Compound  Space group  System  Method  Result  measured
SiGe  Pmma  -  HSEsol  computed energy band gap 0.89 eV  Si0.5Ge0.5 (alloy, amorphous): optical gap = 1.43 eV (film, hydrogenated a-Si,Ge:H, about 50 at.% Ge, magnetron sputtered, Tauc plot)
CuInSe₂  P4̄m2  (001) in-plane biaxial strain of +1%  PBEsol+D3  volume 24.1 Å^3/atom  unstrained CuInSe2 (I-42d): volume = 24.26 Å³/atom (diffraction)
Al₄Br₇  R3̄m  using the In₄Br₇ cell parameters  optB86b-vdW  computed energy band gap 2.31 eV  -
Hg₃S₂Se  I4̄m2  -  PET-MAD-S 1.6 (machine-learned potential)  lowest Γ-point phonon frequency excluding acoustic modes (imaginary reported as negative) 21.93 cm^-1  -
W₂ZrC₃  P3̄m1  -  GGA-PBEsol  volume 10.9 Å^3/atom  -
BaSb₂O₆  P3̄1m  (112̄0) in-plane biaxial strain of -3.6%  DFT-LDA  orientationally averaged electronic relative permittivity εr,∞ 3.624; n_avg (long-wavelength limit, mean over directions) 1.904  -
GeSi₉  R3m  -  GGA-PBE  me* 0.27 m0  -
In3Al5N8  P3m1  +3% uniaxial strain along [0001]  PBE0@PBE  computed min. direct gap 1.880 eV  -
LaNi₄B  P6/mmm  -  GGA-PBE  cell length a 5.089 Å; c 6.998 Å  a = 5.232, c = 7.036 Å (diffraction)
SnSSe  -  2D sheet, both in-plane lattice constants changed by +3%  HSE06@PBE  conduction band minimum below the vacuum level 5.18 eV  -
ScAlN₂  P3m1  uniaxial strain ∥ [112̄0]: +3.6%, transverse dimensions constant  GGA-PBE  computed energy band gap 2.91 eV  -
Ti4VCN4  Immm  +0.8% biaxial strain in the (001) plane  r²SCAN  cell length a 3.014 Å; b-axis length 4.249 Å; c 14.92 Å; ρ 5.395 g/cm³; average nearest-neighbor distance ⟨dNN⟩ 2.111 Å; minimum first-shell distance around N 2.113 Å  -